DFT results

According to PET-OMat-S (machine-learned potential), CoCaCr4O8 [F-43m] (remark: not the ground state; without LO-TO splitting) has a highest zone-center phonon of 686 cm-1. According to MEAM (force field), MnFe [Pm-3m] (under an applied pressure of 10 GPa) (remark: without LO-TO splitting) has a highest zone-center phonon of 242 cm-1. At the PBEsol level, SnSi<sub>5</sub>C<sub>6</sub> [P3m1] (under an applied pressure of 6 GPa) (remark: without LO-TO splitting) shows a highest zone-center phonon of 964 cm-1. According to r2SCAN, H<sub>4</sub>NF phase I (+1% biaxial strain parallel to (0001), zero out-of-plane strain) (remark: without LO-TO splitting) has a highest zone-center phonon of 3180 cm-1. In the lab, unstrained H4NF (P63mc) shows a highest zone-centre phonon of 2876 cm⁻¹ (powder, Raman spectroscopy). According to PET-OMat-S (machine-learned potential), MnKP<sub>2</sub>S<sub>7</sub> [C2] (remark: without LO-TO splitting) has a highest zone-center phonon of 568 cm-1. At the PBEsol level, ordered Hf<sub>0.5</sub>Zr<sub>0.5</sub>Se<sub>2</sub> [I-4m2] (+3% uniaxial deformation along [001], cell otherwise fixed) (remark: without LO-TO splitting) shows a highest zone-center phonon of 205 cm-1. At the PBEsol level, phoenicochroite (Pb<sub>2</sub>CrO<sub>5</sub>) (uniaxially strained by +1.6% along [100]) (remark: without LO-TO splitting) shows a highest zone-center phonon of 889 cm-1. At the PBE level, AlTi [P-6m2] ((0001) biaxial strain, ε = +2%) (remark: without LO-TO splitting) shows a highest zone-center phonon of 338 cm-1.